Simulation summary

The neutral O vacancy in Bi2O2Se in I4/mmm (25-site supercell) was studied in PBEsol, where its calculated largest energy gap near the Fermi level equals 0.515 eV and its calculated gap between the highest occupied and lowest unoccupied levels equals 0.515 eV.

Within r²SCAN+D4, MgAl2S2Se2 in R-3m (at a (0001) biaxial strain of -2.4%, indices referred to the ordered structure's axes) is found to have a calculated largest energy gap near the Fermi level of 2.721 eV and a calculated gap between the highest occupied and lowest unoccupied levels of 2.721 eV.

Within PBE, Si substituting for Al (site 1 of 3) in HAl5O8 in P63mc (1 in 10) is found to have a calculated largest energy gap near the Fermi level of 3.126 eV and a calculated gap between the highest occupied and lowest unoccupied levels of 0.000 eV.

A neutral native O interstitial in Hg2GeO4 in Fddd (28-site supercell) was studied in PBE0@PBE, where its calculated largest energy gap near the Fermi level equals 2.869 eV and its calculated gap between the highest occupied and lowest unoccupied levels equals 2.869 eV.

Within LAK, the neutral Se vacancy (site 3 of 3) in ordered CdS0.5Se0.5 in P3m1 (36-site supercell) is found to have a calculated largest energy gap near the Fermi level of 1.609 eV and a calculated gap between the highest occupied and lowest unoccupied levels of 1.609 eV.

Within HSE06, neutral antisite Se on the Pt sublattice in a sheet of PtSe2 (36-site supercell) is found to have a calculated largest energy gap near the Fermi level of 1.518 eV and a calculated gap between the highest occupied and lowest unoccupied levels of 1.518 eV.

Within GFN1-xTB (tight binding), Sb incorporated on the Ge sublattice (site 4 of 5) in Ge5Si9 in R3m (1 out of 15) is found to have a calculated largest energy gap near the Fermi level of 0.313 eV and a calculated gap between the highest occupied and lowest unoccupied levels of 0.000 eV.

Within PBEsol, K2MoO4 in Fd-3m is found to have a calculated largest energy gap near the Fermi level of 4.577 eV and a calculated gap between the highest occupied and lowest unoccupied levels of 4.577 eV.

Within HSE06, a neutral In-on-Sc antisite (site 2 of 2) in Sc3InN4 in I4/mmm (32-atom cell) is found to have a calculated largest energy gap near the Fermi level of 1.664 eV and a calculated gap between the highest occupied and lowest unoccupied levels of 1.664 eV.

Within HSE06, neutral antisite Si on the Ge sublattice in ordered Ge0.25Si0.75O2 in Cmmm (48-site supercell) is found to have a calculated largest energy gap near the Fermi level of 5.667 eV and a calculated gap between the highest occupied and lowest unoccupied levels of 5.667 eV.

Within HSE06@PBE, neutral antisite As on the Ga sublattice (site 2 of 3) in ordered Ga0.75Al0.25As in P1 (32-atom supercell under +1% (001) biaxial strain ({311} of the parent cubic lattice)) is found to have a calculated largest energy gap near the Fermi level of 0.788 eV and a calculated gap between the highest occupied and lowest unoccupied levels of 0.788 eV. Measurements on Ga0.75Al0.25As (alloy, F-43m) find a band gap of 1.81 eV (film, 300 K, direct, reflectivity).

Within LDA, ZrSnSSe3 in P3m1 (-1% biaxial strain in the (0001) plane) is found to have a calculated largest energy gap near the Fermi level of 0.213 eV and a calculated gap between the highest occupied and lowest unoccupied levels of 0.213 eV.

The neutral Te vacancy in ordered ZnSe0.5Te0.5 in P3m1 (36-site supercell) was studied in PBE0, where its calculated largest energy gap near the Fermi level equals 2.537 eV and its calculated gap between the highest occupied and lowest unoccupied levels equals 2.537 eV. Measurements on undoped ZnSe0.5Te0.5 (alloy, F-43m) find a band gap of 2.12 eV.

Neutral antisite Li on the Ga sublattice in LiGaS2 in P3m1 (36-site supercell) was studied in PBE, where its calculated largest energy gap near the Fermi level equals 0.966 eV and its calculated gap between the highest occupied and lowest unoccupied levels equals 0.000 eV. In experiments on undoped LiGaS2 (Pna21), the band gap is 4.15 eV.

Within r2SCAN, the neutral P vacancy (site 1 of 3) in ordered AlP0.5As0.5 in Pm (24-site supercell) is found to have a calculated largest energy gap near the Fermi level of 0.675 eV and a calculated gap between the highest occupied and lowest unoccupied levels of 0.000 eV.

B1 NaBr was studied in PBEsol, where its calculated largest energy gap near the Fermi level equals 4.061 eV and its calculated gap between the highest occupied and lowest unoccupied levels equals 4.061 eV. When NaBr (Fm-3m) is measured, the band gap is 7.1 eV.